Computed values

Mo4Co3Ni3 (space group P3m1) by MACE-MPA-0 (machine-learned potential) => cell volume per atom 13.0 Å³ per atom
Ba2C2Cl (space group C2/c) by SevenNet-0 (machine-learned potential) => cell volume per atom 28.5 Å³ per atom
Zr4ZnSnC2 (space group P-6m2) by PET-OMat-S (machine-learned potential) => cell volume per atom 17.7 Å³ per atom
Ag2BiAsSe4 (space group Imma) by PBEsol => cell volume per atom 22.3 Å³ per atom
CsCl-type CdTe by PET-MAD-S 1.6 (machine-learned potential) => cell volume per atom 26.8 Å³ per atom [lab value: CdTe (F-43m): volume 34.01 Å³/atom (diffraction)]
Ta2WMoSe8 (space group P-6m2), -1.6% axial strain in the [11-20] direction by rev-vdW-DF2 => cell volume per atom 21.1 Å³ per atom
TlCdSbBr6 (space group P312) by HSE06 => cell volume per atom 37.2 Å³ per atom
MgCdSn4O6 (space group Pm) by MACE-MPA-0 (machine-learned potential) => cell volume per atom 18.9 Å³ per atom
Mg2Hg4Se4TeS (space group Cm) by PET-OMat-S (machine-learned potential) => cell volume per atom 29.8 Å³ per atom
Zr6CN4O (space group C2), +3% isotropic strain within the (001) plane by HSE06 => cell volume per atom 12.6 Å³ per atom
SrSn4Se4S (space group Immm) by HSE06 => cell volume per atom 27.5 Å³ per atom
HgCN2 (space group P2_1/c), -1.5% isotropic strain within the (001) plane by optPBE-vdW => cell volume per atom 16.0 Å³ per atom [lab value: unstrained HgCN2 (P21/c): volume 15.25 Å³/atom (diffraction)]